Calculated properties

In experiments on VO2 (monoclinic M1, P21/c), the bulk modulus is 194 GPa (single crystal, 300 K, single-crystal XRD equation of state). With MACE-MPA-0 (machine-learned potential), we obtain for rutile vanadium dioxide (P4₂/mnm) (remark: doubtful: it relaxed to a cell whose proportions differ from the given one's by over 8%) a bulk modulus B of 210 GPa.
With MACE-MPA-0 (machine-learned potential), we obtain for Ni₂CuO₄ (Fd3̄m) a bulk modulus B of 139 GPa.
Calculations on Hf₈C₅ (R3̄m) with SevenNet-l3i5 (machine-learned potential) yield a bulk modulus B of 166 GPa.
Calculations on Ge₂SSe (C2/m) with MACE-MPA-0 (machine-learned potential) yield a bulk modulus B of 64 GPa.
As measured, BN (P63/mmc) has a bulk modulus of 25.6 GPa (hexagonal layered, AA' stacking). With rev-vdW-DF2, we obtain for h-BN (P63/mmc) a bulk modulus B of 138 GPa.
With MACE-MPA-0 (machine-learned potential), we obtain for Mo₃Ti (R3̄m) a bulk modulus B of 249 GPa.
Experiment gives InN (Fm-3m) a bulk modulus of 170 GPa. With revPBE, we obtain for rock-salt indium nitride (Fm3̄m) a bulk modulus B of 152 GPa.
With PET-MAD-S 1.6 (machine-learned potential), we obtain for Hf₄S₄SeTe₃ (R3m) a bulk modulus B of 40 GPa.